Simulation summary

Au5RbCs4 [I4/m]
functional: DFT-PBE
theoretical density: 5.32 g/cc
energy relative to the most stable decomposition products: 10 meV per atom
E_coh: 2.19 eV atom⁻¹

ReNbO4Br4 [C2]
functional: r²SCAN+rVV10
theoretical density: 4.89 g/cc
energy relative to the most stable decomposition products: 37 meV per atom
E_coh: 4.68 eV atom⁻¹

Mo3P5 [P-6m2]
functional: DFT-r2SCAN
theoretical density: 5.79 g/cc
energy relative to the most stable decomposition products: 10 meV per atom
E_coh: 4.81 eV atom⁻¹
total DOS at the Fermi energy: 0.13 per eV per atom

ScLiS2 [R-3m]
functional: DFT-PBE
formation enthalpy: -1.79 eV atom⁻¹

cubic ZrFeF6
functional: DFT-HSE06
calculated VBM–CBM gap: 3.30 eV

Na2CuFe2O6 [P1]
functional: DFT-r2SCAN
formation enthalpy: -1.41 eV atom⁻¹

MoSiN2S [P3m1]
functional: DFT-HSE06
calculated minimum direct band gap: 2.69 eV

Mn3Se2S [P-62m]
functional: r²SCAN+rVV10
theoretical density: 5.30 g/cc
energy relative to the most stable decomposition products: 8 meV per atom
E_coh: 4.12 eV atom⁻¹

ErIrSn [P-62m]
functional: DFT-PBE
bulk modulus K: 122 GPa

OsW4C3 [R-3m]
functional: DFT-r2SCAN
volume: 11.6 A^3/atom

BaLiBr3 [Pm-3m]
functional: r²SCAN+rVV10
theoretical density: 4.72 g/cc
E_coh: 3.80 eV atom⁻¹

Al2MnO5 [C2/m]
functional: r²SCAN+U
remark: the magnetic order is undecided
maximum local magnetic moment: 2.65 μB
magnetisation μ0M: 0.45 T
energy change from FM to the most stable non-FM ordering: 0.0 meV per magnetic atom

Li5Ga2 [R-3m]
functional: DFT-r2SCAN
volume: 15.6 A^3/atom

Re4Cu3O12 [Im-3]
functional: DFT-r2SCAN
maximum local magnetic moment: 0.63 μB
magnetisation μ0M: 0.00 T
Fermi-level spin polarization magnitude: 0.0 %

Ca4Ga3 [P4/nmm]
functional: DFT-r2SCAN
theoretical density: 3.15 g/cc
E_coh: 2.80 eV atom⁻¹
total DOS at the Fermi energy: 0.603 per eV per atom

BiNb2 [I4/mmm]
functional: DFT-PBE
magnetic moment per atom: 0.00 μ_B/atom

CrLiPO4 [Pnma]
functional: DFT-HSE06
volume: 10.7 A^3/atom

Heusler SnVCo2
functional: DFT-PBEsol
theoretical density: 9.13 g/cc
total DOS at the Fermi energy: 1.19 per eV per atom

Ta2TbB6 [P6/mmm]
functional: DFT-PBE
volume: 10.0 A^3/atom

inverse spinel SnCd2O4 [Imma]
functional: DFT-r2SCAN
calculated VBM–CBM gap: 0.84 eV

Li2ZrP2 [P-3m1]
functional: r²SCAN+rVV10
volume: 16.9 A^3/atom

Mo2VC2 [Pnma]
functional: DFT-r2SCAN
formation enthalpy: -0.29 eV atom⁻¹

Ru2RbO5F [Cm]
functional: a study of an altermagnet's splitting in HSE06 (with r²SCAN+rVV10's k-mesh correction)
mean altermagnetic spin-splitting energy calculated with the HSE06 hybrid functional: 0.107 eV

C5H7S2Cl [P21/m]
functional: r²SCAN+D4
volume: 11.5 A^3/atom

Ce2YbUO6 [P21/c]
functional: r²SCAN+U
calculated minimum direct band gap: 0.30 eV

ReAlBeO6 [P-421m]
functional: r²SCAN+rVV10
volume: 11.3 A^3/atom

VTl2NaS4 [I-42m]
functional: DFT-r2SCAN
theoretical density: 4.97 g/cc
energy relative to the most stable decomposition products: 15 meV per atom
E_coh: 3.61 eV atom⁻¹

ULiRb2H6 [Fm-3m]
functional: DFT-r2SCAN
bulk modulus K: 18 GPa

BeIrHf [Pnma]
functional: DFT-r2SCAN
theoretical density: 14.52 g/cc
E_coh: 6.59 eV atom⁻¹
total DOS at the Fermi energy: 0.51 per eV per atom

Ru2NdSi2 [I4/mmm]
functional: DFT-r2SCAN
volume: 17.3 A^3/atom
experiment: volume 17.12 Å³/atom (diffraction)

Au7Ag2K3Se6 [C2/m]
functional: DFT-HSE06
magnetic moment per atom: 0.00 μ_B/atom

IrTh2Cl2 [P-3m1]
functional: HSE06+D3
formation enthalpy: -1.64 eV atom⁻¹